According to PET-OMat-S (machine-learned potential), trigonal CaSnPbCl6 (calcium tin lead chloride) (P312) (under biaxial strain of +2.4% in the (0001) plane) has an atomic volume of 31.3 Å3/atom.

According to r²SCAN, hexagonal LaRu3GeSi (P-6c2) has an average DOS within approximately ±0.4 eV of the Fermi level of 0.747 states/eV per atom.

At the PBEsol level, RuIrCu4Al6 (P2/m) shows an average of the 12 shortest interatomic distances from the Ir site of 2.647 angstrom.

At the PBE+D3(BJ) level, ReVS4 (P-6m2) shows an atomic volume of 16.2 Å3/atom.

According to SevenNet-l3i5 (machine-learned potential), ZrHf3O8 (Cm) has a Hill shear modulus of 44.23 GPa, a Young's modulus (Voigt–Reuss–Hill average) of 122.7 GPa, a polycrystalline Poisson's ratio ν (Hill average) of 0.388, a polycrystalline P-wave velocity of 5.751 km s⁻¹, a shear sound speed (polycrystalline) of 2.464 km s⁻¹ and a ΘD (elastic) of 341.3 K.

According to PBE, beta-Ge3N4 (P63/m) (+1% biaxial strain in the (0001) plane, other dimensions held) has a mean nearest-neighbour (NN) spacing of 1.871 angstrom, a shortest Ge–neighbor distance in the first coordination shell of 1.871 angstrom and a longest Ge bond length in the first coordination shell of 1.885 angstrom.

At the MACE-MPA-0 (machine-learned potential) level, EuCo2Al9 (P6/mmm) (+1.5% uniaxial strain along [1-100]) shows a strain energy Es of 1.121 meV/atom and a uniaxial stress (tension positive) of 1.381 GPa.

According to PBEsol, hexagonal intermetallic Be2Ru (P63/mmc) has an atomic volume of 9.4 Å3/atom.

According to Stillinger-Weber (force field), orthorhombic Cd2HgTe3 (cadmium mercury telluride) (C2221) has an energy relative to the ordered I-4m2 structure of -0.002 meV/atom.

According to WC, cubic Sr2PbZrO6 (strontium lead zirconium oxide) (Fm-3m) has an atomic volume of 14.7 Å3/atom.

At the PBE level, tetragonal intermetallic MnFe2Co3 (P4/mmm) shows an E_f of 0.06 eV atom⁻¹.

At the r²SCAN level, orthorhombic FeCoTe2 (iron cobalt telluride) (Imm2) shows a total magnetic moment per atom of 0.85 Bohr magnetons per atom.

At the LDA level, TaZrTi2Si8 (Amm2) shows an average DOS within approximately ±0.4 eV of the Fermi level of 0.353 states/eV per atom.

According to PBE, rhombohedral ScBi2FeO6 (scandium bismuth iron oxide) (R3) has a total magnetic moment per atom of 0.50 Bohr magnetons per atom.

According to PBE, beta-TaNO (P21/c) has an atomic volume of 10.9 Å3/atom. When it is measured, the volume is 10.76 Å³/atom (diffraction).

According to r²SCAN, α-cristobalite SiO2 (P41212) (+2.4% uniaxial strain along [100]) has a directionally averaged hole effective mass (harmonic mean) of 1.781 m0, a strain energy Es of 0.920 meV/atom and a uniaxial stress (tension positive) of 1.285 GPa.

According to PBEsol, NaLiS2 (P63/mmc) (+0.8% uniaxial strain along [1-100]) has an electron effective mass m* of 0.37 m0.

According to MACE-MPA-0 (machine-learned potential), trigonal LaGdO2S (P3m1) has a lowest zone-centre optic mode frequency (negative when imaginary) of 97.82 cm⁻¹.

At the LDA level, hexagonal intermetallic IrRh2Co9 (P-62m) (+2.25% (0001) biaxial strain, out-of-plane dimension fixed) shows a spin polarization near EF of -25.46 % and a maximum atom-resolved spin moment of 1.729 Bohr magnetons.

According to r2SCAN+rVV10, dolomite (CaMgC2O6) (under biaxial strain of -1.2% in the (0001) plane) has a strain energy Es of 2.241 meV/atom and a mean in-plane stress σ∥ (positive = tensile) of -2.678 GPa.

According to SevenNet-l3i5 (machine-learned potential), monoclinic TiIr2NiSi4 (titanium iridium nickel silicide) (Pm) (remark: doubtful: it relaxed to a cell whose proportions differ from the given one's by over 8%) has an incompressibility of 206 GPa.

At the LDA level, Mn2CoNiP2 (Pmn21) (+4.5% biaxial strain in the (001) plane) shows an average DOS within approximately ±0.4 eV of the Fermi level of 0.652 states/eV per atom, a spin polarization near EF of -37.66 %, a maximum atom-resolved spin moment of 2.416 Bohr magnetons, a strain energy Es of 47.39 meV/atom and a mean in-plane stress σ∥ (positive = tensile) of 14.81 GPa.

According to PBE+D3(BJ), cubic K2PbCuCl6 (potassium lead copper chloride) (Fm-3m) (pressure: 1.5 GPa) (remark: doubtful) has an average DOS within approximately ±0.2 eV of the Fermi level of 0.161 states/eV per atom.

According to PBEsol, monoclinic KLiTa2O6 (potassium lithium tantalum oxide) (C2) (remark: doubtful) has an electron effective mass m* of 2.15 m0.

According to PBEsol, rhombohedral Ga3AlAs4 (gallium aluminum arsenide) (R3m) (+1% uniaxial strain parallel to [1-100]) has a strain energy Es of 0.779 meV/atom and a uniaxial stress (tension positive) of 1.099 GPa.

At the SevenNet-0 (machine-learned potential) level, monoclinic SbFeO2F2 (C2/c) (under biaxial strain of +1% in the (100) plane) shows an atomic volume of 14.0 Å3/atom. In experiments on unstrained SbFeO2F2 (C2/c), the volume is 13.15 Å³/atom (293 K, diffraction).

According to r²SCAN, Pd3As (I-4) (-1% biaxial strain in the (001) plane) has an average DOS within approximately ±0.4 eV of the Fermi level of 0.410 states/eV per atom, a strain energy Es of 1.155 meV/atom and a mean in-plane stress σ∥ (positive = tensile) of -1.206 GPa.

At the PBEsol level, rhombohedral SnGeSi12 (R3m) shows an a-axis length of 3.902 angstrom, a length of lattice vector c of 67.18 angstrom, a calculated density of 2.971 g/cm^3 and a mean nearest-neighbour (NN) spacing of 2.368 angstrom.

According to HSE06@PBE, a two-dimensional structure of As2Se3 (arsenic triselenide) has a computed lowest direct bandgap of 2.421 eV.

According to PBEsol, M'-yttrium tantalate (under biaxial strain of -1.2% in the (001) plane) has a directionally averaged hole effective mass (harmonic mean) of 1.808 m0, a strain energy Es of 3.426 meV/atom and a mean in-plane stress σ∥ (positive = tensile) of -3.551 GPa.

At the PBE level, rock-salt zirconium nitride (Fm-3m) (remark: without LO-TO splitting) shows a maximum zone-center phonon frequency (no LO-TO splitting) of 475 cm⁻¹.

At the PBE level, orthorhombic KCuZrS3 (potassium copper zirconium sulfide) (Cmcm) (under biaxial strain of +1% in the (100) plane) shows an atomic volume of 22.5 Å3/atom.